Simulation summary

Calculations on orthorhombic Tl6SiGeF14 [Cmmm] (under biaxial strain of -1.2% in the (100) plane) with DFT (PBEsol) yield a strain energy of 1.348 meV per atom and an average of the two in-plane principal stresses (tension taken as positive) of -0.828 GPa.

Calculations on trigonal Cd6S5Se [P3m1] with PBE+rVV10L (remark: doubtful: it includes the strain energy of another functional's geometry) yield an E_f of -0.64 eV per atom.

With LDA+U, we obtain for spinel MnCr2S4 [Fd-3m] (remark: not the ground state) a largest on-site spin moment of 4.205 μ_B. Experimentally, it has an ordered moment of 4.7 μB (for Mn, at 4.2 K, by neutron diffraction).

Calculations on monoclinic ordered In2S2.5Se0.5 [C2] (at a pressure of 2 GPa) with DFT (PBE) yield a calculated direct gap E_g,dir of 0.320 eV.